* HfTiS4 in C2/m: BEEF-vdW volume 22.6 Å³/atom
* Hf2ZrTiSi4 in Pm, #6, uniaxially strained by -3% along [100]: DFT-PBEsol density of states within about 0.2 eV of the Fermi level 0.246 states/eV per atom, energy relative to the unstrained cell 13.68 meV/atom, uniaxial stress, positive in tension -8.915 GPa
* CrPtF6 in P-1, #2, AFM stacking of FM (100) layers: DFT-HSE06 calculated band gap 2.71 eV
* Nb6CuAsP in P-6, #174, (0001)-plane biaxial strain: +2.4%, cell clamped out of plane: DFT-HSE06 calculated band gap 0.00 eV
* HgAlInS2Te2 in C2, #5: mBJ mean electron mass 0.23 m_e
* InGaP2 in R3m, #160, R3m atomic arrangement with 12% mixed pairs: DFT-r2SCAN calculated band gap 1.02 eV; vs experiment: InGaP2 (phase not stated): band gap 1.83 eV (p-type layer in tandem cell)
* Ti3S4Te2 in P-3m1: optB88-vdW (remark: doubtful: it includes the strain energy of another functional's geometry) energy of formation -1.39 eV/atom
* In3Ga2AlP6 in Pm: PET-OMat-S (machine-learned potential) energy of formation -0.35 eV/atom
* MgMnSe2 in P-4m2, +2% biaxial strain in the (001) plane: DFT-PBEsol hole mass (harmonic mean over directions) 0.352 m_e, largest spin moment on one atom 4.283 μB, magnetocrystalline anisotropy (positive for an easy axis) 0.031 meV/atom, magnetocrystalline anisotropy per volume (positive for an easy axis) 0.195 MJ/m³, orbital moment of the most magnetic element 0.012 μB, energy relative to the unstrained cell 2.377 meV/atom
* HfMn2Ni9 in P4/mmm, #123, uniaxially strained by +1.5% along [100]: DFT-PBEsol net moment 0.74 μB/atom
* GaBr2 in Cm, #8: r2SCAN+rVV10 (remark: doubtful: two programs disagree under rev-vdW-DF2) lattice constant a 7.976 Å, lattice constant b 9.587 Å
* C4H5N3O2 in P1, at 3 GPa: rVV10 (remark: doubtful: it relaxed to a cell whose proportions differ from the given one's by over 8%; without LO-TO splitting) top optical phonon 3170 cm-1
* Ga7As6Sb in R3m, #160: BEEF-vdW volume 25.0 Å³/atom
* Nb2CrSi6 in C222, #21: MACE-MPA-0 (machine-learned potential) energy of formation -0.45 eV/atom
* ZnAlAsSe in R3m, #160: DFT-r2SCAN elastic constant C13 36.81 GPa, elastic constant C33 137.6 GPa, elastic constant C44 32.90 GPa, Poisson's ratio (Hill average) 0.272, longitudinal speed of sound in a polycrystal 5.170 km/s, transverse speed of sound in a polycrystal 2.892 km/s
* Pt4CoNi in P4/nmm, #129, under +1.5% shear between [110] and [001]: DFT-HSE06 density of states within about 0.4 eV of the Fermi level 0.373 states/eV per atom, spin polarisation near the Fermi level -16.47 %, largest spin moment on one atom 2.439 μB, energy relative to the unstrained cell -5.729 meV/atom, shear stress 0.934 GPa
* PbSnO3 in I4/mcm, #140, (001) biaxial strain, ε = -1.5%: DFT-HSE06 lattice constant a 5.621 Å, lattice constant c 8.365 Å, density 9.396 g/cm³, mean distance to the nearest neighbour 2.160 Å, shortest distance from Pb to its first shell of neighbours 2.616 Å, longest distance from Pb to its first shell of neighbours 2.811 Å; vs experiment: unstrained PbSnO3 (phase not stated): density 8.1 g/cm³
* Pt6Cu8SnPb in P-1, #2, (001) biaxial strain, ε = -1.5%: PET-OMat-S (machine-learned potential) energy relative to the unstrained cell 4.363 meV/atom, mean in-plane stress, positive in tension -3.181 GPa
* Pt2Si3 in P6_3/mmc, #194, at 4 GPa: AM05 volume 15.4 Å³/atom
* In5AlN3As3 in P3m1, #156, under +1.5% shear between [0001] and [11-20]: DFT-r2SCAN mean distance to the nearest neighbour 2.248 Å, shortest distance from N to its first shell of neighbours 1.881 Å, longest distance from N to its first shell of neighbours 2.301 Å
* V3Co7 in C2/m, #12, (100) biaxial strain, ε = +0.5%: DFT-r2SCAN lattice constant a 12.71 Å, lattice constant b 3.515 Å, lattice constant c 4.966 Å, density 8.694 g/cm³, mean distance to the nearest neighbour 2.421 Å, shortest distance from V to its first shell of neighbours 2.387 Å
* C5H12Cl2N4OZn in P-1, at 1.5 GPa: optB88-vdW+U calculated band gap 4.25 eV
* AgGaS2 in R3m, #160: DFT-HSE06 calculated band gap 1.70 eV; vs experiment: AgGaS2 (I-42d): band gap 2.73 eV
* TlInSn2Bi2 in Pm, #6: DFT-r2SCAN calculated band gap 0.00 eV
* In2B2PAs3 in Cm, #8, (010) biaxial strain, ε = +1.5%: DFT (LDA) calculated band gap 0.00 eV
* Fe2Co2Pd4As3P in Fmm2, #42: r2SCAN+rVV10 density of states within about 0.4 eV of the Fermi level 0.743 states/eV per atom
* Ag2ClI in P3m1, #156, uniaxially strained by +1.5% along [11-20]: DFT-PBEsol energy relative to the unstrained cell 0.293 meV/atom, uniaxial stress, positive in tension 0.235 GPa
* Nb12AlSi5C6 in P-62m: OFR2 (remark: doubtful: it includes the strain energy of another functional's geometry) energy of formation -0.62 eV/atom
* NaScAs2O7 in C2, #5: DFT-r2SCAN calculated smallest direct gap 4.521 eV
* Na2MgIBr3 in Immm, at 1.5 GPa: DFT-PBEsol onset of strong absorption (10 per μm) 4.551 eV, reflectance at 589 nm 10.56 %, refractive index at 589 nm 1.963, extinction coefficient at 589 nm 0.000, refractive index at 193 nm 2.525, extinction coefficient at 193 nm 1.049
* Sc6Ru4FeCo in P4/mmm, #123, uniaxially strained by +3% along [100]: optB88-vdW net moment 0.10 μB/atom
* In2O6BrCl in R3m: MACE-MPA-0 (machine-learned potential) volume 17.7 Å³/atom